crystal; symmetry; case; theory; remark; result; measured
AuGaTe2; I-42d; -; DFT (LDA); -; "G_VRH 18.69 GPa; aggregate Young's modulus Y (VRH) 50.89 GPa; elastic stiffness constant C11 78.14 GPa; elastic stiffness constant C12 55.30 GPa; elastic stiffness constant C13 52.83 GPa; elastic stiffness constant C33 72.71 GPa"; -
Ga2 Ge1 Si1 Y3; Cm, monoclinic; -; DFT-PBEsol; -; formation energy per atom -0.79 eV per atom; -
CdS; R3m; -; SOGGA; -; atomic volume 24.6 Å³ per atom; CdS (F-43m): volume = 24.81 Å³/atom (diffraction)
C₆H₁₄N₄O₆; P2₁/c, monoclinic; ε_biax = +3% in the (100) plane; DFT (LDA); doubtful; conduction-band effective mass 7.43 m_0; -
Fe1 Ni3; P6₃/mmc, hexagonal; -; hybrid DFT (HSE06); -; formation energy per atom -0.17 eV per atom; -
F5 H1 Hf1 K2; Amm2, orthorhombic; -; DFT-PBEsol; -; "photon energy at which the absorption coefficient reaches 10 μm⁻¹ 5.249 eV; R(589 nm) 6.211 %; real part of the complex refractive index at 589 nm 1.664; 589 nm extinction coefficient 0.000; real part of the complex refractive index at 193 nm 1.558; 193 nm extinction coefficient 0.154"; -
AgCuIn2Te4; I-42m; -; TASK; -; computed smallest valence-to-conduction band gap at the same k-point 0.585 eV; -
HfZr3Co4Pt4In4; P-43m; spins tetrahedral; DFT-PBEsol; -; computed bandgap 0.00 eV; -